{"formula": "Au2SnIn intermetallic", "sg": "P3m1", "xc": "PBEsol", "theoretical density [g cm⁻³]": 11.23, "average distance from each atom to its closest neighbor [Å]": 2.757, "length of lattice vector a [Å]": 3.874, "length of lattice vector c [Å]": 7.138, "average distance from the Sn site to its 12 nearest neighbors [Å]": 3.374}
{"formula": "AlB2-type NbB2", "sg": "P6/mmm", "xc": "PBEsol", "theoretical density [g cm⁻³]": 6.968, "average distance from each atom to its closest neighbor [Å]": 2.001, "length of lattice vector a [Å]": 3.095, "length of lattice vector c [Å]": 3.290, "average distance from the Nb site to its 12 nearest neighbors [Å]": 2.429, "lab value": "density = 6.97 g/cm³ (hexagonal), a = 3.111 Å (hexagonal)"}
{"formula": "magnesium lithium oxide MgLi2O2", "sg": "P-3m1", "xc": "PBE+D3(BJ)", "theoretical density [g cm⁻³]": 2.812, "average distance from each atom to its closest neighbor [Å]": 1.946, "length of lattice vector a [Å]": 3.067, "length of lattice vector c [Å]": 5.089, "average first-shell bond length around the Li site [Å]": 1.897}
{"formula": "cadmium telluride", "xc": "PBEsol", "theoretical density [g cm⁻³]": 5.822, "average distance from each atom to its closest neighbor [Å]": 2.812, "length of lattice vector a [Å]": 6.494, "average distance from the Cd site to its 4 nearest neighbors [Å]": 2.812, "lab value": "density = 5.85 g/cm³ (cubic), a = 6.47 Å (zincblende, 300 K)"}
{"formula": "6H-silicon carbide", "case": "starting from the P63mc structure", "xc": "PBEsol", "theoretical density [g cm⁻³]": 3.216, "average distance from each atom to its closest neighbor [Å]": 1.886, "length of lattice vector a [Å]": 3.081, "length of lattice vector c [Å]": 15.12, "minimum nearest-neighbour distance for Si [Å]": 1.885, "lab value": "density = 3.2 g/cm³ (α (6H)), a = 3.073, c = 15.079 Å (6H)"}
{"formula": "mercury zinc sulfide HgZnS2", "sg": "R3m", "xc": "PBEsol", "theoretical density [g cm⁻³]": 6.170, "average distance from each atom to its closest neighbor [Å]": 2.376, "length of lattice vector a [Å]": 3.956, "length of lattice vector c [Å]": 19.66, "average distance from the Hg site to its 4 nearest neighbors [Å]": 2.515}
{"formula": "calcium magnesium oxide Ca3MgO4", "sg": "Pm-3m", "xc": "PBEsol", "theoretical density [g cm⁻³]": 3.408, "average distance from each atom to its closest neighbor [Å]": 2.333, "length of lattice vector a [Å]": 4.666, "mean nearest-neighbour (NN) distance of calcium for a coordination number of 6 [Å]": 2.333, "mean nearest-neighbour (NN) distance of magnesium for a coordination number of 6 [Å]": 2.333}
{"formula": "potassium silver bromide KAg3Br4", "sg": "Pm-3m", "xc": "PBEsol", "theoretical density [g cm⁻³]": 5.636, "average distance from each atom to its closest neighbor [Å]": 2.929, "length of lattice vector a [Å]": 5.858, "mean nearest-neighbour (NN) distance of silver for a coordination number of 6 [Å]": 2.929, "mean nearest-neighbour (NN) distance of potassium for a coordination number of 6 [Å]": 2.929}
{"formula": "2H-CuScO2", "sg": "P63/mmc", "xc": "PBEsol", "theoretical density [g cm⁻³]": 4.626, "average distance from each atom to its closest neighbor [Å]": 1.890, "length of lattice vector a [Å]": 3.208, "length of lattice vector c [Å]": 11.32, "average distance from the Sc site to its 6 nearest neighbors [Å]": 2.111, "lab value": "a = 3.223, c = 11.413 Å"}
{"formula": "magnesium cadmium sulfide MgCd2S3", "sg": "I-4m2", "xc": "PBEsol", "theoretical density [g cm⁻³]": 3.981, "average distance from each atom to its closest neighbor [Å]": 2.486, "length of lattice vector a [Å]": 4.092, "length of lattice vector c [Å]": 17.20, "average distance from the S site to its 4 nearest neighbors [Å]": 2.499}
{"formula": "zirconium vanadium tungsten carbide ZrVWC2", "sg": "R3m", "xc": "PBEsol", "theoretical density [g cm⁻³]": 9.701, "average distance from each atom to its closest neighbor [Å]": 2.122, "length of lattice vector a [Å]": 3.092, "length of lattice vector c [Å]": 21.70, "average distance from the Zr site to its 3 nearest neighbors [Å]": 2.222}
{"formula": "TaSiC2", "sg": "P-4m2", "xc": "r2SCAN", "theoretical density [g cm⁻³]": 7.837, "average distance from each atom to its closest neighbor [Å]": 1.969, "length of lattice vector a [Å]": 3.222, "length of lattice vector c [Å]": 4.757, "average distance from the Ta site to its 4 nearest neighbors [Å]": 2.076}
{"formula": "Hf2SiGeS2", "sg": "P-4m2", "xc": "PBEsol", "theoretical density [g cm⁻³]": 8.759, "average distance from each atom to its closest neighbor [Å]": 2.598, "mean nearest-neighbour (NN) distance of silicon for a coordination number of 8 [Å]": 2.646, "mean nearest-neighbour (NN) distance of germanium for a coordination number of 8 [Å]": 2.646}
{"formula": "cadmium magnesium sulfide CdMgS2", "sg": "P3m1", "xc": "PBEsol", "theoretical density [g cm⁻³]": 3.523, "average distance from each atom to its closest neighbor [Å]": 2.469, "length of lattice vector a [Å]": 4.076, "length of lattice vector c [Å]": 6.578, "average distance from the Mg site to its 4 nearest neighbors [Å]": 2.458}
{"formula": "LuTl3 intermetallic", "sg": "Pm-3m", "xc": "PBEsol", "theoretical density [g cm⁻³]": 13.07, "average distance from each atom to its closest neighbor [Å]": 3.284, "length of lattice vector a [Å]": 4.644, "average distance from the Tl site to its 12 nearest neighbors [Å]": 3.284, "lab value": "a = 4.653 Å (diffraction)"}
{"formula": "L12 YPt3", "sg": "Pm-3m", "case": "+1% biaxial strain in the (001) plane", "xc": "PBEsol", "theoretical density [g cm⁻³]": 16.55, "average distance from each atom to its closest neighbor [Å]": 2.871, "shortest Pt–X distance (X in the first shell) [Å]": 2.871, "longest Pt–neighbour distance in the first coordination sphere [Å]": 2.901, "perpendicular strain ε_⊥ along the (001) normal [%]": -1.060}
{"formula": "CsCl-type InPd", "xc": "PBEsol", "theoretical density [g cm⁻³]": 10.73, "average distance from each atom to its closest neighbor [Å]": 2.812, "length of lattice vector a [Å]": 3.247, "average distance from the Pd site to its 8 nearest neighbors [Å]": 2.812, "lab value": "a = 3.25 Å (B2)"}
{"formula": "hafnium titanium boride HfTi2B6", "sg": "R-3m", "xc": "PBEsol", "theoretical density [g cm⁻³]": 7.041, "average distance from each atom to its closest neighbor [Å]": 1.973, "length of lattice vector a [Å]": 5.297, "length of lattice vector c [Å]": 9.875, "mean nearest-neighbour (NN) distance of titanium for a coordination number of 12 [Å]": 2.411, "mean nearest-neighbour (NN) distance of hafnium for a coordination number of 12 [Å]": 2.418}
{"formula": "MoGeSi", "sg": "Fdd2", "xc": "r2SCAN", "theoretical density [g cm⁻³]": 7.661, "average distance from each atom to its closest neighbor [Å]": 2.569, "length of lattice vector a [Å]": 4.691, "lattice parameter b [Å]": 8.767, "length of lattice vector c [Å]": 8.292, "average distance from the Mo site to its 10 nearest neighbors [Å]": 2.677}
{"formula": "VW3 intermetallic", "sg": "Fm-3m", "xc": "PBEsol", "theoretical density [g cm⁻³]": 16.66, "average distance from each atom to its closest neighbor [Å]": 2.692, "length of lattice vector a [Å]": 6.216, "mean nearest-neighbour (NN) distance of vanadium for a coordination number of 8 [Å]": 2.692, "mean nearest-neighbour (NN) distance of tungsten for a coordination number of 8 [Å]": 2.692}
{"formula": "t-lanthanum vanadate", "xc": "PBEsol", "theoretical density [g cm⁻³]": 4.705, "average distance from each atom to its closest neighbor [Å]": 1.837, "length of lattice vector a [Å]": 7.429, "length of lattice vector c [Å]": 6.493, "average distance from the La site to its 8 nearest neighbors [Å]": 2.489, "lab value": "a = 7.457, c = 6.548 Å (powder)"}
{"formula": "tantalum tungsten carbide TaWC", "sg": "P3m1", "xc": "PBEsol", "theoretical density [g cm⁻³]": 16.14, "average distance from each atom to its closest neighbor [Å]": 2.133, "length of lattice vector a [Å]": 3.073, "length of lattice vector c [Å]": 4.741, "average distance from the W site to its 3 nearest neighbors [Å]": 2.118}
{"formula": "rock-salt NaCl", "sg": "Fm-3m", "case": "-1.6% uniaxial strain along [110]", "xc": "PBEsol", "theoretical density [g cm⁻³]": 2.232, "average distance from each atom to its closest neighbor [Å]": 2.786, "shortest Cl–X distance (X in the first shell) [Å]": 2.786, "longest Cl–neighbour distance in the first coordination sphere [Å]": 2.802, "mean strain normal to the load axis [%]": 0.461, "lab value": "unstrained NaCl (Fm-3m): density = 2.16 g/cm³ (300 K)"}
{"formula": "zinc-blende boron phosphide", "sg": "F-43m", "case": "uniaxial strain ∥ [110]: -1.5%", "xc": "PBEsol", "theoretical density [g cm⁻³]": 3.038, "average distance from each atom to its closest neighbor [Å]": 1.944, "shortest P–X distance (X in the first shell) [Å]": 1.944, "longest P–neighbour distance in the first coordination sphere [Å]": 1.956, "mean strain normal to the load axis [%]": 0.183, "lab value": "unstrained BP (cubic, F-43m): density = 2.97 g/cm³"}